DFT results

When Hf3ZrO8 (P-4m2, tetragonal) is calculated with GGA-PBEsol, the unit-cell edge length a is 3.559 angstrom, the unit-cell parameter c is 10.31 angstrom, the crystal density is 9.599 g/cc and the average nearest-neighbour interatomic distance is 2.056 angstrom.
When Zn2SSe (P3m1, trigonal) (-3% isotropic strain within the (0001) plane) is calculated with GGA-PBE, the unit-cell edge length a is 3.830 angstrom, the unit-cell parameter c is 6.598 angstrom, the crystal density is 4.791 g/cc, the average nearest-neighbour interatomic distance is 2.365 angstrom, the smallest first-neighbour distance of zinc is 2.346 angstrom and the first-shell Zn bond distance (max.) is 2.476 angstrom.
We ran GGA-PBEsol on Ba2ZrPbO6 (P4/mmm, tetragonal) (+2% [001] uniaxial strain) and found that its unit-cell edge length a is 4.214 angstrom, its unit-cell parameter c is 8.588 angstrom, its crystal density is 7.284 g/cc, its average nearest-neighbour interatomic distance is 2.277 angstrom, its smallest first-neighbour distance of zirconium is 2.090 angstrom and its first-shell Zr bond distance (max.) is 2.107 angstrom.
When Mo2STe3 (Imm2, orthorhombic) (+1% isotropic strain within the (010) plane) is calculated with r2SCAN+rVV10, the unit-cell edge length a is 3.477 angstrom, the b-axis length is 28.13 angstrom, the unit-cell parameter c is 5.997 angstrom, the crystal density is 6.870 g/cc, the average nearest-neighbour interatomic distance is 2.624 angstrom and the smallest first-neighbour distance of tellurium is 2.705 angstrom.
We ran PBE+U on Ni2SeO6 (P42/mnm) and found that its unit-cell edge length a is 4.534 angstrom and its unit-cell parameter c is 8.801 angstrom.
When a nanosheet of GeSc2SeTe3 is calculated with rev-vdW-DF2, the unit-cell edge length a is 4.017 angstrom, the average nearest-neighbour interatomic distance is 2.785 angstrom, the thickness between the outermost atoms is 11.02 angstrom, the smallest first-neighbour distance of tellurium is 2.778 angstrom and the first-shell Te bond distance (max.) is 3.027 angstrom.
When Fe8Co7Ni (P4/mmm) (-1% biaxial strain in the (001) plane) is calculated with GGA-PBE, the unit-cell edge length a is 2.819 angstrom, the unit-cell parameter c is 23.03 angstrom, the crystal density is 8.328 g/cc, the average nearest-neighbour interatomic distance is 2.456 angstrom, the smallest first-neighbour distance of nickel is 2.476 angstrom and the first-shell Ni bond distance (max.) is 2.476 angstrom.
We ran GGA-PBEsol on NbSi3C2Ge2 (Amm2, orthorhombic) and found that its unit-cell edge length a is 3.673 angstrom, its b-axis length is 6.122 angstrom, its unit-cell parameter c is 11.09 angstrom, its crystal density is 4.613 g/cc, its average nearest-neighbour interatomic distance is 2.035 angstrom and its smallest first-neighbour distance of germanium is 2.392 angstrom.
When NaLuMn6O8 (R3, rhombohedral) is calculated with PBE+U, the unit-cell edge length a is 7.313 angstrom and the unit-cell parameter c is 12.62 angstrom.
We ran PBE+U on Eu2TiNi3 (P-3) and found that its unit-cell edge length a is 7.401 angstrom and its unit-cell parameter c is 7.837 angstrom.
When TiRuIrAl (P4mm, tetragonal) (+1.2% isotropic strain within the (110) plane) is calculated with GGA-PBEsol, the unit-cell edge length a is 3.042 angstrom, the unit-cell parameter c is 6.055 angstrom, the crystal density is 10.91 g/cc, the average nearest-neighbour interatomic distance is 2.593 angstrom, the smallest first-neighbour distance of titanium is 2.577 angstrom and the first-shell Ti bond distance (max.) is 3.113 angstrom.
When Pb2HfTiO6 (Pmm2, orthorhombic) is calculated with GGA-PBE, the unit-cell edge length a is 4.066 angstrom, the b-axis length is 8.022 angstrom, the unit-cell parameter c is 4.302 angstrom, the crystal density is 8.721 g/cc and the average nearest-neighbour interatomic distance is 2.054 angstrom.
We ran GGA-PBEsol on Na3Li2F5 (R-3m) and found that its unit-cell edge length a is 3.094 angstrom, its unit-cell parameter c is 38.37 angstrom, its crystal density is 2.786 g/cc, its average nearest-neighbour interatomic distance is 2.168 angstrom, its smallest first-neighbour distance of lithium is 2.105 angstrom and its first-shell Li bond distance (max.) is 2.105 angstrom.
We ran GGA-PBEsol on Re3Co5 (Pmm2, orthorhombic) (+2.4% isotropic strain within the (010) plane) and found that its unit-cell edge length a is 2.671 angstrom, its b-axis length is 4.061 angstrom, its unit-cell parameter c is 9.125 angstrom, its crystal density is 14.31 g/cc, its average nearest-neighbour interatomic distance is 2.515 angstrom and its smallest first-neighbour distance of rhenium is 2.508 angstrom.
When HgZnSSe (R3m, rhombohedral) is calculated with GGA-PBEsol, the unit-cell edge length a is 4.047 angstrom, the unit-cell parameter c is 80.41 angstrom, the crystal density is 6.587 g/cc and the average nearest-neighbour interatomic distance is 2.432 angstrom.
When Pd2Ni2SiGe3 (Pm) (-1.5% biaxial strain in the (001) plane) is calculated with GGA-PBEsol, the unit-cell edge length a is 5.402 angstrom, the b-axis length is 3.433 angstrom, the unit-cell parameter c is 6.062 angstrom, the crystal density is 8.511 g/cc, the average nearest-neighbour interatomic distance is 2.378 angstrom and the smallest first-neighbour distance of germanium is 2.385 angstrom.
When As3N5 (Imm2, orthorhombic) (-1.2% isotropic strain within the (100) plane) is calculated with r²SCAN, the unit-cell edge length a is 2.843 angstrom, the b-axis length is 13.56 angstrom, the unit-cell parameter c is 4.609 angstrom, the crystal density is 5.511 g/cc, the average nearest-neighbour interatomic distance is 1.808 angstrom and the smallest first-neighbour distance of arsenic is 1.749 angstrom.
We ran PBE+U on NbVO5 (Pnma, orthorhombic) and found that its unit-cell edge length a is 12.11 angstrom, its b-axis length is 5.647 angstrom and its unit-cell parameter c is 7.100 angstrom.
When Sm2Co3Zn9 (Cmcm, orthorhombic) is calculated with GGA-PBE, the unit-cell edge length a is 12.58 angstrom, the b-axis length is 7.751 angstrom and the unit-cell parameter c is 9.252 angstrom.
We ran GGA-PBE on t-PtBi2 (+2.4% isotropic strain within the (0001) plane) and found that its unit-cell edge length a is 6.850 angstrom, its unit-cell parameter c is 6.133 angstrom, its crystal density is 12.26 g/cc, its average nearest-neighbour interatomic distance is 2.817 angstrom, its smallest first-neighbour distance of bismuth is 2.764 angstrom and its first-shell Bi bond distance (max.) is 2.873 angstrom. In the lab, unstrained PtBi2 (pyrite, Pa-3) shows a density of 13.526 g/cm³ (298 K). In the lab, unstrained PtBi2 (trigonal layered, noncentrosymmetric P31m) shows a = 6.571, c = 6.171 Å (single crystal, single-crystal X-ray diffraction).
When Ni2GeSi (Pmc21) (+3% biaxial strain in the (010) plane) is calculated with GGA-PBEsol, the unit-cell edge length a is 3.523 angstrom, the b-axis length is 5.438 angstrom, the unit-cell parameter c is 5.335 angstrom, the crystal density is 7.086 g/cc, the average nearest-neighbour interatomic distance is 2.312 angstrom and the smallest first-neighbour distance of germanium is 2.337 angstrom.
When Sn3Ge3N8 (R3, rhombohedral) is calculated with GGA-PBEsol, the unit-cell edge length a is 10.06 angstrom, the unit-cell parameter c is 6.248 angstrom, the crystal density is 6.245 g/cc and the average nearest-neighbour interatomic distance is 1.894 angstrom.
When FeCoPtNi (Pm) (-2.25% uniaxial strain along [100]) is calculated with GGA-PBEsol, the unit-cell edge length a is 6.837 angstrom, the b-axis length is 2.635 angstrom, the unit-cell parameter c is 8.628 angstrom, the crystal density is 12.87 g/cc, the average nearest-neighbour interatomic distance is 2.469 angstrom and the smallest first-neighbour distance of cobalt is 2.434 angstrom.
We ran GGA-PBEsol on a sheet of In2SbCl and found that its unit-cell edge length a is 4.859 angstrom, its average nearest-neighbour interatomic distance is 2.828 angstrom and its thickness between the outermost atoms is 3.592 angstrom.